Ra₂ZnBi₂ (Ibam, no. 72)
functional: r²SCAN+rVV10
V/N: 40 Å^3/atom

NpPu₂F₈ (C2/m, no. 12)
functional: r²SCAN+U
V/N: 14 Å^3/atom

B33 TiNi (Cmcm)
functional: r²SCAN
V/N: 14 Å^3/atom
observed: TiNi (P21/m): volume = 13.73 Å³/atom (diffraction)

Li2PbOsCl8 (P-1)
functional: r²SCAN+rVV10
V/N: 24 Å^3/atom

Bi₃OSe₃ (P6₃/m, no. 176)
functional: r²SCAN+rVV10
V/N: 28 Å^3/atom

Co₃Ni₂Rh₂ (C2/m, no. 12)
functional: r²SCAN
V/N: 12 Å^3/atom

LaRuP₂ (P2₁/m, no. 11)
functional: r²SCAN
V/N: 20 Å^3/atom

TiPt₂Al₄ (R3̄m, no. 166)
functional: r²SCAN
V/N: 16 Å^3/atom

CaCuSi (P6₃/mmc, no. 194)
functional: r²SCAN
V/N: 20 Å^3/atom

Pd2RhSi (Fmmm)
functional: r²SCAN
V/N: 14 Å^3/atom

MnCo₂ZnN (P4/mmm, no. 123)
functional: r²SCAN
V/N: 11 Å^3/atom

Na₄SbI (I4₁/amd, no. 141)
functional: r²SCAN+rVV10
V/N: 34 Å^3/atom

Ba3Er2Cu2PtO10 (C2/m)
functional: r²SCAN
V/N: 14 Å^3/atom

La₂MgAg (P4/mmm, no. 123)
functional: r²SCAN
V/N: 29 Å^3/atom

Ba₃RhC₄ (C2/m, no. 12)
functional: r²SCAN
V/N: 22 Å^3/atom

La₇Ru₂Ag₂ (Imm2, no. 44)
functional: r²SCAN
V/N: 30 Å^3/atom

Rb₃CaPb₂Br₉ (P3̄m1, no. 164)
functional: r²SCAN+rVV10
V/N: 39 Å^3/atom

LuRh4B4-type TmRh₄B₄
functional: r²SCAN
V/N: 11 Å^3/atom

Er₃Ni₇B₂ (P6₃/mmc, no. 194)
functional: r²SCAN
V/N: 13 Å^3/atom
observed: volume = 13.11 Å³/atom (diffraction)

Mo4O4(PO4)5 (Cc)
functional: r²SCAN+U
V/N: 14 Å^3/atom

(H₃O)AsF₆ (P1̄, no. 2)
functional: r²SCAN+rVV10
V/N: 10 Å^3/atom

Li₈Mn₂Pd₂O₁₁ (P1, no. 1)
functional: r²SCAN+U
V/N: 9 Å^3/atom

CsCaErBr6 (P312)
functional: r²SCAN+rVV10
V/N: 40 Å^3/atom

Pt6AgZn (P4/mmm)
functional: r²SCAN
V/N: 15 Å^3/atom

Ce₃PuO₈ (Cmmm, no. 65)
functional: r²SCAN
V/N: 13 Å^3/atom

Ca2LaCu2GaO7 (P1)
functional: r²SCAN
V/N: 13 Å^3/atom

AgZn₂Al₃ (Cmc2₁, no. 36)
functional: r²SCAN
V/N: 17 Å^3/atom

Ni20Zn3P6 (Fm-3m)
functional: r²SCAN
V/N: 11 Å^3/atom

Na₂LiCe₃S₆ (C2/m, no. 12)
functional: r²SCAN
V/N: 24 Å^3/atom

NdFe₂Ge₂ (I4/mmm, no. 139)
functional: r²SCAN
V/N: 18 Å^3/atom

BaYAuS3 (Cmcm)
functional: r²SCAN
V/N: 24 Å^3/atom

K₂NpS₃ (C2/m, no. 12)
functional: r²SCAN+rVV10
V/N: 27 Å^3/atom